First-principles data

r2SCAN run on zinc-blende SiGe (F-43m) finished: average volume per atom = 21.3 Å³/atom
r2SCAN run on GeSi₅N₈ (No. 6) finished: average volume per atom = 10.7 Å³/atom
PET-OMAD-S (machine-learned potential) run on tantalum niobium tungsten carbide (Ta₂Nb₃WC₆) (No. 12) finished: average volume per atom = 10.9 Å³/atom
PBEsol run on orthorhombic PdSi finished: average volume per atom = 14.6 Å³/atom [experimental value: volume 14.65 Å³/atom (diffraction)]
PET-OMAD-S (machine-learned potential) run on Mg-Pb compound MgPb₂ (No. 187) finished: average volume per atom = 27.3 Å³/atom
PET-OMAD-S (machine-learned potential) run on rocksalt LaP (No. 225) finished: average volume per atom = 26.9 Å³/atom [experimental value: volume 27.34 Å³/atom (diffraction)]
PET-MAD-S 1.6+D3(BJ) (machine-learned potential) run on Al₆Ga₂P₇N (No. 8) finished: average volume per atom = 18.8 Å³/atom
PET-OMat-S (machine-learned potential) run on PdNiGeSi (No. 11) finished: average volume per atom = 14.5 Å³/atom
PBE+D3(BJ) run on titanium tin sulfide (TiSn₂S₆) (No. 12) finished: average volume per atom = 21.3 Å³/atom
PBEsol run on periclase (MgO) finished: average volume per atom = 9.3 Å³/atom [experimental value: volume 9.28 Å³/atom (77 K, diffraction)]
PBEsol run on cesium lanthanum cadmium nitride (CsLaCdN₂) (No. 36) finished: average volume per atom = 20.8 Å³/atom
PBE run on LaLuY2O6 (P3m1) finished: average volume per atom = 14.2 Å³/atom
PBE run on manganese iron arsenide (MnFeAs) (No. 189) finished: average volume per atom = 13.1 Å³/atom [experimental value: volume 13.38 Å³/atom (diffraction)]
PBEsol run on ilmenite-type LiTaO₃ (No. 148) finished: average volume per atom = 11.1 Å³/atom [experimental value: LiTaO3 (R3c): volume 10.57 Å³/atom (293 K, diffraction)]
PET-OMAD-S (machine-learned potential) run on cesium scandium fluoride (CsScF₄) (No. 119) finished: average volume per atom = 20.4 Å³/atom
PBE run on Ti₂VCN₂ (No. 164) (remark: doubtful) finished: average volume per atom = 9.5 Å³/atom
PBEsol run on SiGe₃O₈ (No. 115) finished: average volume per atom = 19.8 Å³/atom
PBEsol run on hcp Ru finished: average volume per atom = 13.3 Å³/atom [experimental value: volume 13.55 Å³/atom (diffraction)]
r2SCAN+D3(BJ) run on Bi₃SbS₂TeSe₃ (No. 8) finished: average volume per atom = 28.5 Å³/atom
PBE run on sodium chromium sulfide (NaCr₂S₄) (No. 10) finished: average volume per atom = 20.1 Å³/atom
PBE run on TlAg (Pm-3m) finished: average volume per atom = 23.9 Å³/atom
PET-OMat-S (machine-learned potential) run on calcium gallium arsenide (CaGa₂As₂) (No. 166) finished: average volume per atom = 23.7 Å³/atom
PET-OMat-S (machine-learned potential) run on Be₂Zn₄S₃Se₃ (No. 8) finished: average volume per atom = 19.7 Å³/atom
PET-OMAD-S (machine-learned potential) run on Ti-Ag-Al compound TiAgAl₂ (No. 123) finished: average volume per atom = 15.8 Å³/atom